DFT results

Crystal, Symmetry, System, Theory, Remark, top zone-centre optical mode [cm⁻¹], expt.
CdSn5Se6, "C2/m, monoclinic", -, PBEsol, without LO-TO splitting, 143, -
ordered SnS0.25Se0.5Te0.25, "C2/m, monoclinic", using the Pb4SSe2Te cell parameters, r2SCAN, without LO-TO splitting, 147, -
Al5WTi2, "Pmm2, orthorhombic", -, PBEsol, without LO-TO splitting, 366, -
Sr2CN2F2, P-3m1, -1% uniaxial strain along [1-100], r2SCAN, without LO-TO splitting, 2123, -
PtTa, "P4/mmm, tetragonal", -, r2SCAN, without LO-TO splitting, 161, -
TaAs2, P6222, at 10 GPa, r2SCAN, without LO-TO splitting, 231, "TaAs2 (C2/m): highest zone-centre phonon 286 cm⁻¹ (by Raman scattering, on a single crystal)"
HfK2TeO6, "Fm-3m, cubic", +1.2% uniaxial strain parallel to [001], r2SCAN, without LO-TO splitting, 839, -
KAg2PTe4, I-42m, -, optPBE-vdW, without LO-TO splitting, 309, -
Ba2ZnAl7, P-4m2, -, SevenNet-0 (machine-learned potential), without LO-TO splitting, 263, -
MgPd2Pt2, "Immm, orthorhombic", -, PBEsol, without LO-TO splitting, 286, -
D019 MoCo3, P63/mmc, -, r2SCAN, without LO-TO splitting, 294, -
ordered Ga2Te1.5Se1.5, "P1, triclinic", -, r2SCAN, without LO-TO splitting, 272, -
CoPtIrTi, "Pmmm, orthorhombic", -, HSE06, without LO-TO splitting, 262, -
In2PtAg, P4/mmm, -, PBEsol, without LO-TO splitting, 160, -
Sn2GePb5, Cmm2, -, PET-OMAD-S (machine-learned potential), without LO-TO splitting, 183, -
K2Na2PbO4, C2/m, -, r2SCAN, without LO-TO splitting, 468, -
SrCsCO3F, "P-6m2, hexagonal", +0.75% isotropic strain within the (11-20) plane, r2SCAN, without LO-TO splitting, 1448, -
barium orthovanadate, "R-3m, rhombohedral", -1.5% isotropic strain within the (0001) plane, PBEsol, without LO-TO splitting, 860, -
AlNbO4, P2/c, -, r2SCAN, without LO-TO splitting, 847, -
Ru2YP2, "I4/mmm, tetragonal", shear strain of +3.38% between the [100] and [001] directions, r2SCAN, without LO-TO splitting, 416, -
Ir7Sn, Fm-3m, -, HSE06, without LO-TO splitting, 227, -
AlK2H5, "P4/mmm, tetragonal", -, r2SCAN, without LO-TO splitting, 1517, -
SnCaS2, "P4/mmm, tetragonal", -, r2SCAN, without LO-TO splitting, 229, -
ordered InP0.25As0.25Sb0.5, "Pmm2, orthorhombic", under 1.5 GPa pressure, PBEsol, without LO-TO splitting, 292, -
CsCl-type KH, Pm-3m, +1.2% biaxial strain in the (001) plane, optPBE-vdW, without LO-TO splitting, 387, -
CuAgSr2S4, "C2/m, monoclinic", -, r2SCAN, without LO-TO splitting, 310, -
Na2GeBr2Cl2, "Cmmm, orthorhombic", -, r2SCAN, without LO-TO splitting, 211, -
Sn2Ge3SSe4, R3m, -, r2SCAN, doubtful: it relaxed to a cell whose proportions differ from the given one's by over 8%; without LO-TO splitting, 247, -
rock-salt magnesium selenide, -, -1% uniaxial strain parallel to [111], LDA, without LO-TO splitting, 206, -
Ca4TeSeF4, "Cmmm, orthorhombic", -, PBEsol, without LO-TO splitting, 370, -
NbSc4Te4, "C2/m, monoclinic", using the Sc4SbTe4 cell parameters, r2SCAN, without LO-TO splitting, 254, -
orthorhombic zirconium(IV) molybdate, -, -1.6% isotropic strain within the (001) plane, PBEsol, without LO-TO splitting, 1004, -